{"compound": "MgCu2SnTe4", "space_group": "I-42m", "system": "Nb_Sn, substituted fraction x = 1/4", "method": "MACE-MPA-0+D3(BJ) (machine-learned potential)", "substitution energy [eV]": 0.8}
{"compound": "WP2", "space_group": "C2/m", "system": "Ag substituting for W, 10% Ag", "method": "GGA-PBEsol", "density of states within about 0.4 eV of the Fermi level [states/eV per atom]": 0.360}
{"compound": "SrCaS2O8", "space_group": "P-3m1", "system": "F_O (1-fold site), substituted fraction x = 1/24", "method": "r²SCAN", "substitution energy [eV]": 1.4}
{"compound": "Pd6CuIn5", "space_group": "C2/m", "system": "neutral V_In (site 2 of 3), 24 atoms per supercell", "method": "HISS", "density of states within about 0.4 eV of the Fermi level [states/eV per atom]": 0.273}
{"compound": "BaCu2Ga5", "space_group": "Immm", "method": "HSE06", "density of states within about 0.4 eV of the Fermi level [states/eV per atom]": 0.273}
{"compound": "VSiSb", "space_group": "P4/nmm", "system": "(100) surface, 3.5 Å film", "method": "r²SCAN", "mean distance to the nearest neighbour [Å]": 2.553, "distance between the film's outermost nuclei [Å]": 1.908, "shortest distance between two atoms [Å]": 2.425}
{"compound": "Rb2TiF5", "space_group": "Immm", "system": "(010) surface, 6.3 Å film", "method": "LDA", "density of states within about 0.2 eV of the Fermi level [states/eV per atom]": 0.531, "spin polarisation near the Fermi level [%]": 89.18, "largest spin moment on one atom [μB]": 0.843}
{"compound": "Nb4Mn5Al", "space_group": "P4/mmm", "system": "(1 1 0) face, slab thickness = 4.3 Å", "method": "PBEsol+DMFT", "largest lasting moment of a d shell in the paramagnet [μB]": 1.870, "largest instantaneous moment of a d shell [μB]": 2.654, "mass enhancement of the quasiparticles": 2.596}
{"compound": "Ca2LaSbO6", "space_group": "P2_1/c", "system": "(0 0 1) face, slab thickness = 4.1 Å", "method": "r2SCAN+D4", "ionization energy [eV]": 3.9}
{"compound": "La4Ti3O12", "space_group": "R-3", "system": "Pd_Ti (site 1 of 2), substituted fraction x = 1/6", "expt.": "La4Ti3O12 (R-3): optical gap 3.9 eV (at an unstated temperature, from a diffuse-reflectance Tauc plot, on a powder)", "method": "r2SCAN+D3(BJ)-ATM", "theoretical widest gap near the Fermi level [eV]": 2.400, "theoretical gap between filled and empty levels [eV]": 2.400}
{"compound": "W2Ir3Co3", "space_group": "P-6m2", "system": "neutral Ir_Co, 24 atoms per supercell", "method": "r²SCAN", "density of states within about 0.4 eV of the Fermi level [states/eV per atom]": 0.508, "spin polarisation near the Fermi level [%]": -0.54, "largest spin moment on one atom [μB]": 1.448}
{"compound": "NbGe2", "space_group": "P3_212", "system": "Au_Ge, substituted fraction x = 1/18", "method": "r²SCAN", "density of states within about 0.4 eV of the Fermi level [states/eV per atom]": 0.323}
{"compound": "Ti6Al7", "space_group": "R-3m", "method": "HSE06", "density of states within about 0.4 eV of the Fermi level [states/eV per atom]": 0.375}
{"compound": "Rb4NiO4", "space_group": "C2/m", "system": "(010) surface, 6.3 Å film", "method": "r2SCAN+rVV10", "largest spin moment on one atom [μB]": 1.080}
{"compound": "HfTiFeIr", "space_group": "F-43m", "system": "(1 1 0) face, slab thickness = 8.8 Å", "method": "MS-PBEl", "remark": "doubtful", "magnetic moment [μB per atom]": 0.1}
{"compound": "HfPtPd2", "space_group": "Cmcm", "system": "(0 0 1) face, slab thickness = 4.6 Å", "method": "r²SCAN", "mean distance to the nearest neighbour [Å]": 2.639, "distance between the film's outermost nuclei [Å]": 2.392, "shortest distance between two atoms [Å]": 2.591}
{"compound": "WCr3Al2C2", "space_group": "P3m1", "system": "(11-20) surface, 7.2 Å film", "method": "GGA-PBEsol", "remark": "doubtful", "theoretical band gap [eV]": 0.0}
{"compound": "HfPdCu", "space_group": "P4/nmm", "system": "Ag_Pd, substituted fraction x = 1/8", "method": "GAM", "substitution energy [eV]": 1.3}
{"compound": "MgSc6Cu5", "space_group": "Cmmm", "method": "r²SCAN", "volume [Å³ per atom]": 18}
{"compound": "IrAl3", "space_group": "P6_3/mmc", "system": "Pt_Ir, 25% Pt-doped", "method": "WC", "density of states within about 0.4 eV of the Fermi level [states/eV per atom]": 0.221}
{"compound": "HgZn2S3", "space_group": "Cmc2_1", "system": "(1 1 0) face, slab thickness = 7.6 Å", "method": "r2SCAN+D4", "surface energy [J/m²]": 0.5}
{"compound": "YSc2N3", "space_group": "Pmmn", "system": "(100) surface, 6.5 Å film", "method": "BEEF-vdW", "remark": "doubtful: it includes the strain energy of another functional's geometry", "surface energy [J/m²]": 2.2}
{"compound": "Ni3B", "space_group": "I-4", "system": "(1 0 0) face, slab thickness = 8.3 Å", "method": "SOGGA", "work function [eV]": 4.9}
{"compound": "TaS2", "space_group": "R-3m", "system": "Sb_Ta, substituted fraction x = 1/8", "method": "r2SCAN+D3(BJ)", "substitution energy [eV]": 3.7}
{"compound": "ScBiO3", "space_group": "Pnma", "method": "HSE06", "formation energy [eV per atom]": -2.4}
{"compound": "Rb2NbF6", "space_group": "P-3m1", "system": "Cl substituting for F, 1 in 18", "method": "SG4", "density of states within about 0.4 eV of the Fermi level [states/eV per atom]": 0.880}
{"compound": "Al2CO", "space_group": "I-42d", "system": "(110) surface, 6.2 Å film", "method": "HSEsol", "theoretical band gap [eV]": 2.2}
{"compound": "Sc2In3GaN6", "space_group": "Pm", "system": "neutral In_Sc (site 2 of 2), 24-atom supercell, referenced to the pure elements", "method": "LDA", "remark": "doubtful: it includes the strain energy of another functional's geometry", "formation energy [eV]": 4.3}
{"compound": "Ir3Ni", "space_group": "P4/mmm", "system": "(110) surface, 5.7 Å film", "method": "HISS", "theoretical band gap [eV]": 0.0}
{"compound": "BaSi2", "space_group": "Pnma", "system": "O_Si (site 2 of 3), substituted fraction x = 1/16", "expt.": "undoped BaSi2 (Pnma): band gap 1.3 eV", "method": "HSE06", "theoretical widest gap near the Fermi level [eV]": 0.882, "theoretical gap between filled and empty levels [eV]": 0.000}
{"compound": "Sc2IrAl", "space_group": "P4/mmm", "method": "LDA", "remark": "doubtful: it includes the strain energy of another functional's geometry", "formation energy [eV per atom]": -0.7}
{"compound": "Pd2AgCu5", "space_group": "I4/mmm", "method": "r2SCAN+D3(BJ)-ATM", "density of states within about 0.4 eV of the Fermi level [states/eV per atom]": 0.314}